Calculated properties

Cu$_{3}$NiSb$_{3}$As$_{5}$ (Pm) by DFT (PBE) => atomic volume 19.8 A^3/atom
Sc$_{3}$GaO$_{6}$ (R3) by DFT (PBE) => atomic volume 11.5 A^3/atom
NbWSe$_{2}$Te$_{2}$ (P3m1) by rev-vdW-DF2 => atomic volume 23.6 A^3/atom
NiCoAl (F$\bar{4}$3m) by DFT (PBE) => a-axis length 5.492 angstrom, mass density 5.799 g/cc, average nearest-neighbor distance 2.378 angstrom, shortest Ni–X distance (X in the first shell) 2.378 angstrom, first-shell Ni bond distance (max.) 2.378 angstrom
cesium chloride (CsCl) (Pm$\bar{3}$m), -1.5% biaxial strain in the (110) plane by DFT (LDA) => static dielectric constant 7.0; vs experimental value: unstrained CsCl (Pm-3m): static permittivity = 7.2 (table mostly at 300 K)
InGaAlAs3 (Imm2) by DFT (PBE) => a-axis length 4.158 angstrom, b-axis lattice constant 4.164 angstrom, unit-cell parameter c 17.68 angstrom, mass density 4.734 g/cc, average nearest-neighbor distance 2.523 angstrom
TaNbS$_{2}$Se$_{2}$, atomically thin sheet by AM05 => electron work function 4.91 eV
Ta2WMo2 (C2/m), +0.5% biaxial strain in the (001) plane by EAM (force field) => atomic volume 16.6 A^3/atom
Sn$_{2}$PF (Pmn2$_{1}$) by DFT (r2SCAN) (remark: doubtful: it includes the strain energy of another functional's geometry) => ΔH$_{f}$ -0.81 eV/atom
SnGeSiO$_{6}$ (P2) by SevenNet-l3i5 (machine-learned potential) (remark: without LO-TO splitting) => highest optical phonon frequency at Γ 1060 cm-1
TaSbO$_{5}$ (Pmma) by vdW-DF-cx => ΔH$_{f}$ -1.98 eV/atom
SrCaRu$_{2}$O$_{6}$ (Amm2), -0.8% uniaxial strain along [001] by DFT (PBEsol) (remark: doubtful: the k-mesh, or the interpolation on it, may be too coarse) => magnetic moment per atom 0.00 μ_B/atom
Nb$_{2}$CoCuSn$_{2}$ (P3m1), +4.5% uniaxial strain along [1-100] by DFT (PBEsol) => DOS within ~0.2 eV of E$_{F}$ 0.824 states/eV per atom, strain energy 10.06 meV/atom, tension-positive uniaxial stress 2.799 GPa
WMoP₂As₂ (Cm), +1% strain applied along the [001] axis by vdW-DF-cx => atomic volume 16.1 A^3/atom
ceria (cerium dioxide) by B3LYP+D3(BJ)-ATM => calculated minimum vertical band gap 4.084 eV; vs experimental value: smallest direct gap = 3.27 eV (cubic fluorite, powder, UV-vis absorption)
HfTiV2O8 (Cmm2), +1.2% uniaxial strain along [100] by DFT (PBE) => first-shell V bond distance (max.) 2.090 angstrom, strain averaged over the two transverse directions -0.349 %
Ta$_{2}$PdS$_{6}$ (C2/m), +1.5% uniaxial strain along [010] by DFT (PBE) => DOS within ~0.2 eV of E$_{F}$ 0.108 states/eV per atom
Ru$_{3}$Co$_{2}$Ni (P$\bar{3}$m1), on the lattice of Fe3Co2Ni by DFT (PBEsol) => DOS within ~0.2 eV of E$_{F}$ 1.297 states/eV per atom, electron spin polarization in an energy window around E$_{F}$ -34.10 %, maximum local spin moment 1.191 μB
LiPtO$_{6}$Cl (P312) by DFT (PBE) => mass density 5.590 g/cc, average nearest-neighbor distance 1.843 angstrom, a-axis length 4.924 angstrom, unit-cell parameter c 4.717 angstrom, mean distance between the platinum site and the 6 closest atoms 1.982 angstrom
magnesium germanium nitride (MgGeN$_{2}$) (R$\bar{3}$m), +2% biaxial strain in the (0001) plane, other dimensions held by HSE06@PBE => calculated band gap 3.34 eV; vs experimental value: MgGeN2 (Pna21): band gap = 4.28 eV (film, optical transmittance)
PbSnBr$_{2}$I$_{2}$ (Pm), +0.8% biaxial strain in the (001) plane by rev-vdW-DF2 => conduction-band effective mass 0.42 m_e
KTlAl$_{2}$F$_{8}$ (Cmmm), -1% biaxial strain in the (001) plane by DFT (PBEsol) => atomic volume 13.2 A^3/atom
Sr2ZrSnO6 (P4/mmm) by HSE06@PBE => calculated band gap 5.45 eV
HfTi$_{2}$NbN$_{4}$ (P4mm), -0.75% biaxial strain in the (100) plane by DFT (PBEsol) => DOS within ~0.2 eV of E$_{F}$ 0.392 states/eV per atom, strain energy 2.229 meV/atom, mean in-plane stress σ$_{∥}$ (positive = tensile) -4.349 GPa
ZrPt$_{2}$Se$_{6}$ (P$\bar{3}$m1) by GFN1-xTB (tight binding) (remark: doubtful: it relaxed to a cell whose proportions differ from the given one's by over 8%) => atomic volume 20.2 A^3/atom
Sr$_{3}$HfSn$_{2}$O$_{9}$ (P4/mmm) by SevenNet-l3i5 (machine-learned potential) => ΔH$_{f}$ -2.58 eV/atom
W2C (Pbcn) by revTPSS => atomic volume 12.3 A^3/atom
HfNbSe$_{4}$ (P2/m), at 1 GPa by AM05 => DOS within ~0.2 eV of E$_{F}$ 0.428 states/eV per atom
H$_{2}$Mg$_{2}$SiO$_{5}$ (Imm2), -1% biaxial strain in the (001) plane by DFT (PBEsol) => calculated minimum vertical band gap 4.620 eV
ReAg$_{2}$Cl$_{6}$ (R$\bar{3}$) by rSCAN (remark: not the ground state; doubtful: it includes the strain energy of another functional's geometry) => ΔH$_{f}$ -0.75 eV/atom
MoSnS$_{4}$ (C2/m) by rev-vdW-DF2 => calculated band gap 0.00 eV
CdAs$_{2}$SnS$_{6}$, atomically thin sheet by DFT (PBEsol) => ΔH$_{f}$ -0.17 eV/atom